Simulation summary

DFT (r2SCAN) gives ZrGa2-type TiAl2 an a-axis lattice constant of 3.911 angstrom, a b of 12.07 angstrom, a c lattice constant of 3.991 angstrom, a density of 3.590 g/cm3, an avg. NN distance r_NN of 2.719 angstrom and a distance from aluminum to the closest atom in its first coordination shell of 2.707 angstrom. Experiment gives it a = 3.959, b = 12.094, c = 4.032 Å (diffraction, on the paper's own axes). Experiment gives TiAl2 (I41/amd) a density of 3.512 g/cm³ (X-ray density).
DFT-PBEsol gives ε-Bi2O3 (remark: doubtful) an a-axis lattice constant of 4.975 angstrom. Experiment gives it a = 4.955, b = 12.73, c = 5.585 Å (293 K, diffraction, on the paper's own axes).
DFT-PBE predicts that triclinic In5NP3As [P1, No. 1] (ordered variant in Cm) has an a-axis lattice constant of 4.105 angstrom, a b of 5.778 angstrom, a c lattice constant of 10.95 angstrom, a density of 5.107 g/cm3 and an avg. NN distance r_NN of 2.439 angstrom.
DFT (r2SCAN) predicts that orthorhombic NbTaRuCo5 [Pmm2, No. 25] (at 5 gigapascals) has an a-axis lattice constant of 3.622 angstrom, a b of 3.638 angstrom, a c lattice constant of 7.272 angstrom, a density of 11.60 g/cm3, an avg. NN distance r_NN of 2.538 angstrom and a distance from niobium to the closest atom in its first coordination shell of 2.534 angstrom.
DFT-PBEsol gives Al3GaO6 [Cm] (-1.5% biaxial strain in the (010) plane) an a-axis lattice constant of 11.78 angstrom, a b of 2.983 angstrom, a c lattice constant of 5.593 angstrom, a density of 4.294 g/cm3, an avg. NN distance r_NN of 1.787 angstrom and a distance from gallium to the closest atom in its first coordination shell of 1.922 angstrom.
DFT-PBEsol gives tetragonal K3Re2OBr10 [I4/mmm, No. 139] an a-axis lattice constant of 7.379 angstrom, a c lattice constant of 17.68 angstrom, a density of 4.502 g/cm3, an avg. NN distance r_NN of 2.567 angstrom, a distance from oxygen to the closest atom in its first coordination shell of 1.835 angstrom and a first-shell O bond distance (max.) of 1.835 angstrom.
DFT-PBE predicts that orthorhombic ordered Ta1.5Nb1.5Si2 [Amm2, No. 38] ((001) biaxial strain, ε = +0.8%) has an a-axis lattice constant of 3.549 angstrom, a b of 9.606 angstrom, a c lattice constant of 9.460 angstrom, a density of 9.618 g/cm3, an avg. NN distance r_NN of 2.554 angstrom and a distance from tantalum to the closest atom in its first coordination shell of 2.607 angstrom.
DFT-PBEsol gives monoclinic Pb2SnTiO6 [P21/c, No. 14] ((001) biaxial strain, ε = +1.5%) an a-axis lattice constant of 8.164 angstrom, a b of 5.716 angstrom, a c lattice constant of 5.542 angstrom, a density of 8.693 g/cm3, an avg. NN distance r_NN of 2.117 angstrom and a distance from lead to the closest atom in its first coordination shell of 2.557 angstrom.
DFT (r2SCAN) gives trigonal CaZn2Sb2 [P-3m1, No. 164] (at 1 gigapascals) an a-axis lattice constant of 4.420 angstrom, a c lattice constant of 7.409 angstrom, a density of 5.490 g/cm3, an avg. NN distance r_NN of 2.779 angstrom, a distance from antimony to the closest atom in its first coordination shell of 2.677 angstrom and a first-shell Sb bond distance (max.) of 2.776 angstrom. When CaZn2Sb2 (trigonal CaAl2Si2 type, P-3m1) at ambient pressure is measured, a = 4.434, c = 7.449 Å (173 K, single crystal x-ray diffraction).
DFT-PBEsol gives γ-Nb4N3 [I4/mmm] an a-axis lattice constant of 4.352 angstrom, a c lattice constant of 8.570 angstrom, a density of 8.462 g/cm3, an avg. NN distance r_NN of 2.152 angstrom, a distance from nitrogen to the closest atom in its first coordination shell of 2.143 angstrom and a first-shell N bond distance (max.) of 2.176 angstrom. Measurements on it find a = 4.386, c = 8.683 Å (γ). Measurements on NbN0.75 (alloy, γ, I4/mmm) find a density of 8.32 g/cm³ (pycnometric).
DFT (LDA) predicts that orthorhombic ordered Mg0.875Zn0.125O [Cmmm, No. 65] has an a-axis lattice constant of 5.898 angstrom, a b of 11.79 angstrom, a c lattice constant of 4.169 angstrom, a density of 4.162 g/cm3, an avg. NN distance r_NN of 2.078 angstrom and a distance from oxygen to the closest atom in its first coordination shell of 2.073 angstrom.
DFT-PBEsol predicts that monoclinic HfSiC2 [Cm, No. 8] has an a-axis lattice constant of 5.724 angstrom, a b of 3.305 angstrom, a c lattice constant of 22.17 angstrom, a density of 7.332 g/cm3, an avg. NN distance r_NN of 1.971 angstrom and an angle between the a and c axes of the conventional cell of 95.09 deg.
PBE+D3(BJ) gives orthorhombic TaMo3S6Se2 [Imm2, No. 44] (-2% uniaxial strain parallel to [100]) an a-axis lattice constant of 3.161 angstrom, a b of 24.32 angstrom, a c lattice constant of 5.606 angstrom, a density of 6.312 g/cm3, an avg. NN distance r_NN of 2.424 angstrom and a distance from sulfur to the closest atom in its first coordination shell of 2.390 angstrom.
DFT-PBE predicts that trigonal ordered Mg0.25Zn0.75O [P3m1, No. 156] ((0001) biaxial strain, ε = -0.5%) has an a-axis lattice constant of 3.276 angstrom, a c lattice constant of 10.57 angstrom, a density of 4.807 g/cm3, an avg. NN distance r_NN of 1.995 angstrom, a distance from magnesium to the closest atom in its first coordination shell of 1.980 angstrom and a first-shell Mg bond distance (max.) of 1.997 angstrom.
DFT-PBEsol gives monoclinic PtNi3GeSi3 [Pm, No. 6] (-1.2% uniaxial strain parallel to [010]) an a-axis lattice constant of 5.278 angstrom, a b of 3.404 angstrom, a c lattice constant of 5.757 angstrom, a density of 8.478 g/cm3, an avg. NN distance r_NN of 2.318 angstrom and a distance from platinum to the closest atom in its first coordination shell of 2.365 angstrom.
DFT-PBE gives trigonal PbCdSe2 [P3m1, No. 156] an a-axis lattice constant of 4.410 angstrom, a c lattice constant of 8.201 angstrom, a density of 5.740 g/cm3 and an avg. NN distance r_NN of 2.751 angstrom.
DFT-PBE predicts that hexagonal In2ZrN2S2 [P-6m2, No. 187] has an a-axis lattice constant of 3.583 angstrom, a c lattice constant of 11.43 angstrom, a density of 5.397 g/cm3, an avg. NN distance r_NN of 2.424 angstrom, a distance from zirconium to the closest atom in its first coordination shell of 2.068 angstrom and a first-shell Zr bond distance (max.) of 2.068 angstrom.
DFT-PBE predicts that ScPb2VO6 [P4/mmm] has an a-axis lattice constant of 4.031 angstrom, a c lattice constant of 7.924 angstrom, a density of 7.818 g/cm3 and an avg. NN distance r_NN of 2.100 angstrom.
DFT-PBE gives PbFCl-type BaFCl an a-axis lattice constant of 4.440 angstrom, a c lattice constant of 7.339 angstrom, a density of 4.403 g/cm3, an avg. NN distance r_NN of 2.868 angstrom, a distance from barium to the closest atom in its first coordination shell of 2.679 angstrom and a first-shell Ba bond distance (max.) of 2.679 angstrom. In experiments on BaFCl (P4/nmm), a = 4.394 Å and the density is 4.51 g/cm³ (tetragonal, 291 K).
rev-vdW-DF2 predicts that Ge2Bi2Te5 [R3m] (+1.5% biaxial strain in the (0001) plane) has an a-axis lattice constant of 4.347 angstrom, a c lattice constant of 53.41 angstrom, a density of 6.846 g/cm3, an avg. NN distance r_NN of 2.997 angstrom, a distance from germanium to the closest atom in its first coordination shell of 2.858 angstrom and a first-shell Ge bond distance (max.) of 2.866 angstrom. Experiment gives unstrained Ge2Bi2Te5 (trigonal, P-3m1) a density of 7.17 g/cm³ (293 K, calculated from lattice parameters).
DFT-PBEsol gives Ga2AlBP4 [Pm] (-4.5% biaxial strain in the (001) plane) an a-axis lattice constant of 5.826 angstrom, a b of 3.489 angstrom, a c lattice constant of 6.576 angstrom, a density of 3.740 g/cm3, an avg. NN distance r_NN of 2.125 angstrom and a distance from aluminum to the closest atom in its first coordination shell of 2.273 angstrom.
DFT-PBEsol predicts that monoclinic Fe5Ni3 [C2, No. 5] has an a-axis lattice constant of 4.868 angstrom, a b of 14.71 angstrom, a c lattice constant of 2.443 angstrom, a density of 8.674 g/cm3, an avg. NN distance r_NN of 2.416 angstrom and an angle between the a and c axes of the conventional cell of 94.52 deg.
DFT-PBEsol gives hexagonal ordered YIn0.5Ga0.5O3 [P-6m2, No. 187] (+2% uniaxial strain parallel to [1-100]) an a-axis lattice constant of 3.639 angstrom, a c lattice constant of 11.71 angstrom, a density of 5.742 g/cm3, an avg. NN distance r_NN of 2.058 angstrom, a distance from yttrium to the closest atom in its first coordination shell of 2.276 angstrom and a first-shell Y bond distance (max.) of 2.321 angstrom.
DFT-PBE predicts that tetragonal SrSnO3 [P4/mbm, No. 127] has an a-axis lattice constant of 5.745 angstrom, a c lattice constant of 4.180 angstrom, a density of 6.122 g/cm3 and an avg. NN distance r_NN of 2.190 angstrom. As measured, SrSnO3 (orthorhombic, Pnma) has a density of 6.56 g/cm³ (powder, X-ray density).